When orthorhombic Nb<sub>6</sub>Ta<sub>5</sub>Ti [Immm] is calculated with r2SCAN, the volume per atom is 18.0 Å^3/atom.

When AuPO4 [I-4] is calculated with PBEsol, the volume per atom is 12.5 Å^3/atom.

When orthorhombic Ta<sub>6</sub>Mo<sub>5</sub>Co [Immm] is calculated with PET-OMat-S (machine-learned potential), the volume per atom is 16.5 Å^3/atom.

We ran r2SCAN on monoclinic Y<sub>4</sub>Ag<sub>4</sub>SeS<sub>3</sub>Te<sub>4</sub> [Cm] and found that its volume per atom is 26.2 Å^3/atom.

We ran OFR2 on orthorhombic MgCdPt<sub>4</sub>Ga<sub>2</sub> [Cmmm] and found that its volume per atom is 15.3 Å^3/atom.

When rhombohedral OsTlO<sub>3</sub> [R-3] is calculated with SevenNet-l3i5 (machine-learned potential), the volume per atom is 18.2 Å^3/atom.

When Li2RhGa [F-43m] is calculated with SCAN+rVV10, the volume per atom is 12.8 Å^3/atom. Experiment gives it a volume of 13.72 Å³/atom (diffraction).

We ran HSE06 on CaO2 [C2/c] and found that its volume per atom is 12.4 Å^3/atom.

We ran LDA on orthorhombic K<sub>2</sub>PdTe<sub>2</sub> [Immm] and found that its volume per atom is 29.9 Å^3/atom.

We ran PBEsol on tetragonal La<sub>5</sub>CoIn [P4/mmm] and found that its volume per atom is 28.1 Å^3/atom.

When monoclinic Mo<sub>2</sub>SeTe<sub>3</sub> [P2/m] is calculated with r2SCAN+rVV10, the volume per atom is 24.4 Å^3/atom.

We ran PBEsol on tetragonal La<sub>2</sub>Pt<sub>3</sub>HgSn<sub>4</sub> [P-4m2] and found that its volume per atom is 22.9 Å^3/atom.

We ran HSE06 on monoclinic Cu<sub>4</sub>Cd<sub>2</sub>Si<sub>2</sub>Te<sub>3</sub>S<sub>5</sub> [Pm] and found that its volume per atom is 22.5 Å^3/atom.

We ran PET-OMAD-S (machine-learned potential) on rhombohedral Hf<sub>3</sub>ScZn<sub>2</sub>Al<sub>6</sub> [R3m] and found that its volume per atom is 16.7 Å^3/atom.

We ran rev-vdW-DF2 on Ta3TeS [Cmcm] and found that its volume per atom is 20.9 Å^3/atom.

We ran PET-MAD-S 1.6 (machine-learned potential) on scheelite-type YVO<sub>4</sub> and found that its volume per atom is 11.8 Å^3/atom. As measured, YVO4 (I41/amd) has a volume of 13.28 Å³/atom (diffraction).

When CoNiIn6 [Pmn21] is calculated with PET-OMat-S (machine-learned potential), the volume per atom is 21.4 Å^3/atom.

When trigonal PtTiAl<sub>3</sub> [P3m1] is calculated with LDA, the volume per atom is 16.7 Å^3/atom.

We ran HSE06 on Zr3Pd4P2As2 [I-42m] and found that its volume per atom is 19.4 Å^3/atom.

We ran r2SCAN on orthorhombic Ba<sub>6</sub>Au<sub>3</sub>Sb<sub>2</sub>As [Immm] and found that its volume per atom is 34.0 Å^3/atom.

We ran PBEsol on monoclinic Cs<sub>2</sub>KRbTeSe<sub>5</sub> [Cm] and found that its volume per atom is 34.1 Å^3/atom.

We ran PET-OMAD-S (machine-learned potential) on hexagonal Sc<sub>2</sub>InSe [P6<sub>3</sub>/mmc] and found that its volume per atom is 21.8 Å^3/atom.

When rhombohedral FeCo<sub>2</sub>Ni [R3m] is calculated with PBEsol, the volume per atom is 10.6 Å^3/atom.

When tetragonal V<sub>5</sub>Cr<sub>4</sub> [I4/mmm] is calculated with r2SCAN, the volume per atom is 12.3 Å^3/atom.

We ran PET-MAD-S 1.6 (machine-learned potential) on Ti3MoRh [Cmcm] and found that its volume per atom is 15.7 Å^3/atom.

When monoclinic Sc<sub>2</sub>InGa<sub>2</sub>N<sub>5</sub> [C2/m] is calculated with PBEsol, the volume per atom is 10.8 Å^3/atom.

We ran PET-OMat-S (machine-learned potential) on orthorhombic BaSrCdPBi [Cmc2<sub>1</sub>] and found that its volume per atom is 33.4 Å^3/atom.

When tetragonal HfTa<sub>4</sub>C<sub>5</sub> [I4/mmm] is calculated with PBEsol, the volume per atom is 11.2 Å^3/atom.

We ran r2SCAN on monoclinic Al<sub>12</sub>CoNi<sub>2</sub> [C2/m] and found that its volume per atom is 15.0 Å^3/atom.

We ran BEEF-vdW on orthorhombic MgZr<sub>3</sub>Pt<sub>2</sub>PdAl<sub>2</sub> [Amm2] and found that its volume per atom is 18.5 Å^3/atom.

We ran PBEsol on hexagonal Mg<sub>3</sub>Y<sub>3</sub>RhPd<sub>2</sub> [P-62m] and found that its volume per atom is 20.8 Å^3/atom.

We ran r2SCAN on Cs2Na4CuAgO4 [Cmmm] and found that its volume per atom is 18.3 Å^3/atom.